DFT results

| Compound | Symmetry | System | Functional | Remark | Calculated band gap [eV] | measured |
|---|---|---|---|---|---|---|
| Sc-Au-Ag compound Sc₂AuAg | P4/mmm | - | OFR2 | - | 0.0 | - |
| As2OSe2 | C2/m | - | HISS | - | 1.6 | - |
| Ti-Rh-Pt compound TiRhPt | Imm2 | - | HSE06 | - | 0.0 | - |
| strontium silver antimonide SrAgSb | P6₃mc | using the CaAgSb cell parameters | HSE06 | - | 0.4 | - |
| V₂SiMoC₄ | P3m1 | biaxial ε∥ = -0.5%, (0001) plane | HSE06 | - | 0.0 | - |
| Al₆PAs₂Sb₃ | P3m1 | biaxial ε∥ = -0.75%, (0001) plane | LDA | - | 0.3 | - |
| hafnium diselenide | Fddd | - | PBEsol | doubtful | 0.2 | HfSe2 (P-3m1): band gap 1.13 eV |
| indium gallium aluminum antimonide In₂Ga₂AlSb₅ | Imm2 | - | HSE06 | - | 0.7 | - |
| 1T-palladium diselenide | - | at a pressure of 15 GPa | LDA | - | 0.0 | PdSe2 (layered pentagonal, Pbca) at ambient pressure: band gap 0.49 eV (300 K, photoconductor spectral response) |
| cadmium lead tin telluride CdPb₃Sn₂Te₆ | Pm | at a pressure of 3 GPa | HSEsol | - | 0.0 | - |
| CuInSe2 | P-4m2 | - | B3LYP | doubtful: the run may have ended in a false, metastable or unconverged electronic or spin state | 0.0 | CuInSe2 (chalcopyrite, I-42d): band gap 1.02 eV (approximate) |
| Ru-Ir compound Ru₅Ir | P6̄2m | - | LDA | - | 0.0 | - |
| lanthanum nickel rhodium germanide La₂NiRhGe₆ | Amm2 | - | HSE06 | - | 0.0 | - |
| CaSiPAs | I2₁2₁2₁ | - | HSE06 | - | 1.8 | - |
| MgPb₇SSe₇ | P3m1 | - | EV93 | doubtful: the cells may differ in a second way, such as a distortion that only some of them made, so their differences needn't come from the stated change | 1.6 | - |
| InAlPAs | Pmm2 | uniaxial [001] strain of -1.5% | r2SCAN+D3(BJ) | - | 1.4 | - |
| FrCs₂I₃Br₆ | C2/m | using the FrCs₂I₃Cl₆ cell parameters | PBEsol | - | 1.6 | - |
| Rb2Au6Se3S | Cm | - | r2SCAN | - | 1.9 | - |
| Sn₄TeSeS₆ | R3m | - | HSE06 | - | 1.1 | - |
| V-W-Ir compound VWIr₂ | Cmmm | - | WC | - | 0.0 | - |
| magnesium cadmium telluride MgCdTe₂ | P4̄m2 | biaxial ε∥ = +2.4%, (001) plane | PBEsol+D3 | - | 1.5 | - |
| Al₄SiGe₃P₄ | Cm | biaxial ε∥ = -2%, (001) plane | PBEsol+D3 | - | 0.4 | - |
| magnesium tungsten selenide MgWSe₄ | C2/c | - | r2SCAN+rVV10 | - | 0.3 | - |
| Be₂PbSiP₄ | I4̄ | - | HSE06 | - | 0.6 | - |
| cesium copper iodide CsCuI₂ | P4/nmm | - | MS0 | - | 0.5 | - |
| IrAlS | Pmn21 | on the lattice of IrGaS | DD-r2SCANH | - | 1.1 | - |
| Zr-Ta-Ir compound Zr₂Ta₃Ir | R3̄m | - | HSE06 | - | 0.0 | - |
| RbK5P2 | P3m1 | -0.75% biaxial strain in the (0001) plane | r2SCAN | - | 0.5 | - |
| Mg-Ag-Zn-Al compound MgAgZn₄Al₆ | C2/m | - | HSE06 | - | 0.0 | - |
| Rh-Pd-Sn compound RhPd₂Sn | P4/mmm | using the RhNi₂Sn cell parameters | WC | - | 0.0 | - |
| aluminum monoxycarbide | P4̄m2 | - | HSE06 | - | 1.9 | - |
| Ni₄SnSiO₈ | F4̄3m | at a pressure of 8 GPa | LDA+U | - | 2.2 | - |